Computed values

Calculations on Fe₅VS₈ (Pm, #6) (-0.8% (001) biaxial strain) with r²SCAN yield a volume of 15.4 Å³ per atom.

With r²SCAN, we obtain for HfCu₂Tl₂Se₄ (C2/m, #12) a volume of 23.5 Å³ per atom.

With GGA-PBEsol, we obtain for PAsTe₃ (P2₁/m, #11) a volume of 27.3 Å³ per atom.

Calculations on CSe₂ (Pbcn, #60) with r2SCAN+rVV10 yield a volume of 29.0 Å³ per atom.

Calculations on Al3BNP3 (Cm) (+2% biaxial strain in the (010) plane) with PET-MAD-S 1.6 (machine-learned potential) yield a volume of 16.0 Å³ per atom.

With HSE06+D3, we obtain for C₅FeO₅ (C2/c, #15) (pressurized to 2 GPa) a volume of 13.8 Å³ per atom. In experiments on C5FeO5 (C2/c) at ambient pressure, the volume is 16.01 Å³/atom (diffraction).

With vdW-DF2, we obtain for AsSe₂ (C2/m, #12) a volume of 29.5 Å³ per atom.

Calculations on SnZnSSe (P63mc) with GGA-PBEsol yield a volume of 26.9 Å³ per atom.